Simulation summary

GGA-PBEsol gives Ti2SrBaO6 (Amm2) (-1% uniaxial deformation along [100]) an a-axis length of 7.766 Å, a b-axis length of 5.607 Å, a unit-cell edge length c of 5.624 Å, a crystal density of 5.651 g/cm^3, a ⟨dNN⟩ of 2.055 Å and a shortest bond length from Ba to its first coordination sphere of 2.743 Å.
r²SCAN gives Hf4Sr2PbBaO12 (I4/mmm) (+0.5% isotropic strain within the (001) plane) an a-axis length of 5.860 Å, a unit-cell edge length c of 16.46 Å, a crystal density of 8.380 g/cm^3, a ⟨dNN⟩ of 2.227 Å, a shortest bond length from O to its first coordination sphere of 2.040 Å and a largest O–ligand distance in the first coordination shell of 2.074 Å.
r2SCAN+D3(BJ) gives Mo3WS2Se6 (Cm) (-4.5% isotropic strain within the (100) plane) an a-axis length of 26.87 Å, a b-axis length of 3.119 Å, a unit-cell edge length c of 5.400 Å, a crystal density of 7.551 g/cm^3, a ⟨dNN⟩ of 2.436 Å and a shortest bond length from S to its first coordination sphere of 2.372 Å.
Experimentally, unstrained FeCo (phase not stated) has a density of 8.3 g/cm³ (Permendur, nominal 50% Co). GGA-PBEsol predicts that FeCo (Cm) (+0.8% uniaxial deformation along [100]) has an a-axis length of 8.922 Å, a b-axis length of 2.778 Å, a unit-cell edge length c of 5.580 Å, a crystal density of 8.715 g/cm^3, a ⟨dNN⟩ of 2.410 Å and a shortest bond length from Fe to its first coordination sphere of 2.404 Å.
GGA-PBEsol predicts that GeSi2N4 (R3m) has an a-axis length of 5.580 Å, a unit-cell edge length c of 13.74 Å, a crystal density of 4.971 g/cm^3 and a ⟨dNN⟩ of 1.846 Å.
GGA-PBEsol gives In2NP (Pmc2_1) (+1% uniaxial deformation along [100]) an a-axis length of 3.868 Å, a b-axis length of 6.619 Å, a unit-cell edge length c of 6.254 Å, a crystal density of 5.696 g/cm^3, a ⟨dNN⟩ of 2.269 Å and a shortest bond length from In to its first coordination sphere of 2.173 Å.
GGA-PBEsol predicts that SnZrBa2O6 (P4/mmm) (+2.4% isotropic strain within the (110) plane) has an a-axis length of 5.891 Å, a unit-cell edge length c of 4.273 Å, a crystal density of 6.507 g/cm^3, a ⟨dNN⟩ of 2.256 Å, a shortest bond length from Zr to its first coordination sphere of 2.056 Å and a largest Zr–ligand distance in the first coordination shell of 2.136 Å.
r²SCAN gives Sr3HfTi2O9 (Cmmm) an a-axis length of 5.617 Å, a b-axis length of 16.86 Å, a unit-cell edge length c of 3.997 Å, a crystal density of 5.976 g/cm^3 and a ⟨dNN⟩ of 2.113 Å.
Experiment gives SiO2 (C2221) a = 5.034, b = 8.755, c = 8.212 Å (diffraction, on the paper's own axes) and a density of 2.26 g/cm³ (α-tridymite, natural mineral). GGA-PBE gives orthorhombic tridymite (SiO2) (C2221) an a-axis length of 5.052 Å, a b-axis length of 8.920 Å, a unit-cell edge length c of 8.396 Å, a crystal density of 2.109 g/cm^3 and a ⟨dNN⟩ of 1.620 Å.
r2SCAN+D3(BJ) gives GaBNAs (P-6m2) (at 0.5 gigapascals) an a-axis length of 3.264 Å, a unit-cell edge length c of 7.398 Å, a crystal density of 4.123 g/cm^3, a ⟨dNN⟩ of 1.884 Å, a shortest bond length from B to its first coordination sphere of 1.884 Å and a largest B–ligand distance in the first coordination shell of 1.884 Å.
GGA-PBE gives In4AlP5 (R3m) an a-axis length of 4.147 Å, a unit-cell edge length c of 50.84 Å, a crystal density of 4.218 g/cm^3 and a ⟨dNN⟩ of 2.513 Å.
As measured, PbVO3 (tetragonal perovskite, P4mm) has a = 3.804, c = 4.677 Å (neutron powder diffraction). GGA-PBEsol predicts that PbVO3 (P4mm) (spins alternating (001) planes) has an a-axis length of 3.759 Å, a unit-cell edge length c of 4.699 Å, a crystal density of 7.655 g/cm^3 and a ⟨dNN⟩ of 1.931 Å.
r²SCAN gives AlGa5As6 (Cm) (-0.5% isotropic strain within the (001) plane) an a-axis length of 14.80 Å, a b-axis length of 3.978 Å, a unit-cell edge length c of 9.584 Å, a crystal density of 5.047 g/cm^3, a ⟨dNN⟩ of 2.445 Å and a shortest bond length from Ga to its first coordination sphere of 2.443 Å.
In the lab, BN (F-43m) shows a = 3.62 Å (zincblende, 298 K) and a density of 3.48 g/cm³ (cubic, theoretical full density). GGA-PBE gives zinc-blende BN an a-axis length of 3.625 Å, a crystal density of 3.461 g/cm^3, a ⟨dNN⟩ of 1.570 Å, a shortest bond length from B to its first coordination sphere of 1.570 Å and a largest B–ligand distance in the first coordination shell of 1.570 Å.
GGA-PBEsol gives Hf6ZrTaN8 (Fmm2) (+1% biaxial strain in the (100) plane) an a-axis length of 6.179 Å, a b-axis length of 10.89 Å, a unit-cell edge length c of 10.87 Å, a crystal density of 13.22 g/cm^3, a ⟨dNN⟩ of 2.235 Å and a shortest bond length from N to its first coordination sphere of 2.216 Å.
GGA-PBE gives Pt6GeSi2 (P-62m) (+1% biaxial strain in the (0001) plane) an a-axis length of 6.735 Å, a unit-cell edge length c of 3.507 Å, a crystal density of 15.66 g/cm^3, a ⟨dNN⟩ of 2.458 Å, a shortest bond length from Si to its first coordination sphere of 2.389 Å and a largest Si–ligand distance in the first coordination shell of 2.389 Å.
GGA-PBEsol predicts that Ta3NbC4 (I4/mmm) has an a-axis length of 4.440 Å, a unit-cell edge length c of 8.898 Å, a crystal density of 12.95 g/cm^3, a ⟨dNN⟩ of 2.218 Å, a shortest bond length from Nb to its first coordination sphere of 2.220 Å and a largest Nb–ligand distance in the first coordination shell of 2.236 Å.
In the lab, CuMnO2 (P-1) shows a = 2.88 Å (2 K, neutron powder diffraction, on the paper's own axes). In the lab, unstrained CuMnO2 (crednerite, C2/m) shows a density of 5.3 g/cm³. GGA-PBEsol predicts that CuMnO2 (P-1) (+2.4% biaxial strain in the (100) plane) has an a-axis length of 2.813 Å, a b-axis length of 3.158 Å, a unit-cell edge length c of 6.009 Å, a crystal density of 5.472 g/cm^3, a ⟨dNN⟩ of 1.863 Å and a shortest bond length from Cu to its first coordination sphere of 1.847 Å.
Experimentally, unstrained AlScO3 (perovskite, Pnma) has a density of 4.28 g/cm³. GGA-PBEsol predicts that AlScO3 (R3c) (-1.2% uniaxial deformation along [0001]) has an a-axis length of 5.081 Å, a unit-cell edge length c of 12.98 Å, a crystal density of 4.116 g/cm^3, a ⟨dNN⟩ of 1.911 Å, a shortest bond length from Sc to its first coordination sphere of 2.057 Å and a largest Sc–ligand distance in the first coordination shell of 2.200 Å.
GGA-PBEsol predicts that GeSi5 (I-4m2) (at 4 gigapascals) has an a-axis length of 3.817 Å, a unit-cell edge length c of 16.16 Å, a crystal density of 3.004 g/cm^3, a ⟨dNN⟩ of 2.330 Å, a shortest bond length from Ge to its first coordination sphere of 2.356 Å and a largest Ge–ligand distance in the first coordination shell of 2.356 Å.
GGA-PBE gives Pb2ScSbO6 (Imm2) (-0.8% isotropic strain within the (100) plane) an a-axis length of 5.806 Å, a b-axis length of 8.121 Å, a unit-cell edge length c of 5.842 Å, a crystal density of 8.163 g/cm^3, a ⟨dNN⟩ of 2.096 Å and a shortest bond length from Sb to its first coordination sphere of 1.982 Å.
GGA-PBE gives Al4SbPS3 (P-6m2) (at 8 GPa) an a-axis length of 7.487 Å, a unit-cell edge length c of 3.558 Å, a crystal density of 3.431 g/cm^3, a ⟨dNN⟩ of 2.388 Å, a shortest bond length from P to its first coordination sphere of 2.288 Å and a largest P–ligand distance in the first coordination shell of 2.288 Å.
GGA-PBEsol predicts that BiFeSrBaO6 (F-43m) (remark: not the ground state) has an a-axis length of 8.179 Å, a crystal density of 7.111 g/cm^3, a ⟨dNN⟩ of 2.108 Å, a shortest bond length from Sr to its first coordination sphere of 2.897 Å and a largest Sr–ligand distance in the first coordination shell of 2.897 Å.
GGA-PBE predicts that Na3H6TaO7 (R3) has an a-axis length of 8.750 Å, a unit-cell edge length c of 7.941 Å, a crystal density of 3.482 g/cm^3, a ⟨dNN⟩ of 1.469 Å, a shortest bond length from Na to its first coordination sphere of 2.360 Å and a largest Na–ligand distance in the first coordination shell of 2.534 Å.